formula	space group	experiment	theory	enthalpy of formation [eV atom⁻¹]
PbTi2SnW2O12	C2, no. 5	-	r2SCAN	-2.45
scandium magnesium boride ScMgB4	Immm, no. 71	-	r2SCAN	-0.54
aluminum titanium oxide Al3Ti8O16	P-4m2, no. 115	-	r2SCAN	-3.10
zirconium selenite (Zr(SeO3)2)	P2_1, no. 4	Zr(SeO3)2 (phase not stated): formation enthalpy -1609.5 kJ/mol (298.15 K, HF solution calorimetry)	r2SCAN+rVV10	-1.81
CaCo2As2	I4/mmm	-	r2SCAN	-0.60
W-Ru compound WRu3	P-6m2, no. 187	-	r2SCAN	0.08
La3Ag	P4/mmm	-	r2SCAN	-0.12
wurtzite manganese(II) oxide	-	MnO (Fm-3m): formation enthalpy -385.2 kJ/mol (powder, tabulated thermochemical value)	r2SCAN	-1.90